{"compound": "Ti2ZrBa3O9", "space_group": "P4mm", "system": "P = 20 GPa", "method": "DFT-HSE06", "calculated electronic band gap [eV]": 3.44}
{"compound": "MoNbSnSe6", "space_group": "P3m1", "system": "P = 4 GPa", "method": "vdW-DF-cx", "N(E) within ~0.2 eV of EF [states/eV per atom]": 0.408}
{"compound": "C", "space_group": "Fd-3m", "system": "at 1.5 GPa", "measured": "C (diamond, Fd-3m) at ambient pressure: band gap 5.5 eV (300 K)", "method": "DFT-HSE06", "calculated electronic band gap [eV]": 5.38}
{"compound": "B1 lithium chloride", "measured": "band gap 9.4 eV", "method": "PBE0", "calculated electronic band gap [eV]": 8.71}
{"compound": "TeSe5", "space_group": "P1", "system": "-3% uniaxial strain along [001], other dimensions held", "method": "DFT-PBEsol", "total energy per atom referenced to zero strain [meV/atom]": 7.417, "axial stress under uniaxial loading (tensile positive) [GPa]": -3.201}
{"compound": "SbB2As3", "space_group": "P-6m2", "system": "+2% biaxial strain in the (0001) plane, other dimensions held", "method": "PBE+D3(BJ)", "N(E) within ~0.4 eV of EF [states/eV per atom]": 0.145, "total energy per atom referenced to zero strain [meV/atom]": 14.05, "half-trace of the in-plane stress tensor (compression negative) [GPa]": 5.263}
{"compound": "HfN (hafnium nitride)", "space_group": "F-43m", "method": "DFT-r2SCAN", "remark": "doubtful", "average Fermi velocity [10⁵ m/s]": 7.866}
{"compound": "GaScLa2O6", "space_group": "P4/mmm", "method": "DFT-PBE", "calculated electronic band gap [eV]": 2.91}
{"compound": "rocksalt lead telluride", "space_group": "Fm-3m", "measured": "band gap 0.29 eV (NaCl type, at L)", "method": "DFT-HSE06", "calculated electronic band gap [eV]": 1.26}
{"compound": "Nb2F", "space_group": "Fmmm", "method": "DFT-PBEsol", "E_form [eV per atom]": -0.92}
{"compound": "Ga12CdMn12Mg4", "space_group": "I-43m", "method": "DFT-PBE", "lattice parameter a [angstrom]": 9.637}
{"compound": "Ca3AsCl3", "space_group": "Pm-3m", "measured": "a = 5.76 Å", "method": "DFT-PBEsol", "lattice parameter a [angstrom]": 5.687, "D_calc [g/cm3]": 2.723, "mean distance to the closest neighbouring atom [angstrom]": 2.843}
{"compound": "ScGe2SbTe5", "space_group": "P3m1", "method": "DFT (LDA)", "mean atomic volume [Å^3/atom]": 27.2}
{"compound": "half-Heusler BiCoZr", "system": "-0.5% axial strain in the [001] direction", "method": "DFT-PBEsol", "mean atomic volume [Å^3/atom]": 19.2}
{"compound": "InAl2P2As", "space_group": "Imm2", "method": "DFT-r2SCAN", "electron band mass [m0]": 0.34}
{"compound": "ZnNaAs", "space_group": "P4/nmm", "method": "DFT-PBEsol", "wavenumber of the lowest-lying optical phonon at the Brillouin zone centre (negative if imaginary) [cm⁻¹]": 66.67}
{"compound": "Al2InScN4", "space_group": "Pm", "system": "+3.6% axial strain in the [010] direction", "method": "SCAN", "calculated electronic band gap [eV]": 2.35}
{"compound": "Mg3Sb2 (magnesium antimonide)", "space_group": "P-3m1", "system": "+0.8% axial strain in the [0001] direction", "method": "PET-OMat-S (machine-learned potential)", "remark": "without LO-TO splitting", "highest-frequency Γ mode without LO–TO splitting [cm⁻¹]": 237}
{"compound": "calcite-type InBO3", "space_group": "R-3c", "method": "DFT-r2SCAN", "E_form [eV per atom]": -2.31}
{"compound": "NaAsF6 (sodium hexafluoroarsenate)", "space_group": "Fm-3m", "system": "keeping the NaSbF6 lattice", "method": "DFT-PBEsol", "calculated Eg^dir [eV]": 4.837}
{"compound": "AgAu2N", "space_group": "P4/mmm", "system": "-0.5% biaxial strain in the (001) plane", "method": "PET-OMat-S (machine-learned potential)", "total energy per atom referenced to zero strain [meV/atom]": 0.714, "half-trace of the in-plane stress tensor (compression negative) [GPa]": -1.137}
{"compound": "FeLi2Te2", "space_group": "P-4m2", "system": "+0.5% (001) biaxial strain", "method": "SevenNet-l3i5 (machine-learned potential)", "remark": "not the ground state", "mean atomic volume [Å^3/atom]": 25.8}
{"compound": "Ni3Pd", "space_group": "P-6m2", "method": "DFT-PBEsol", "D_calc [g/cm3]": 10.04, "mean distance to the closest neighbouring atom [angstrom]": 2.463, "lattice parameter a [angstrom]": 2.570, "lattice parameter c [angstrom]": 8.168, "mean Ni-site bond distance (CN = 12) [angstrom]": 2.531}
{"compound": "Mn3S2Se", "space_group": "I-4m2", "method": "DFT-PBE", "remark": "not the ground state; doubtful", "N(E) within ~0.2 eV of EF [states/eV per atom]": 0.283, "spin polarization around the Fermi energy [%]": -27.83}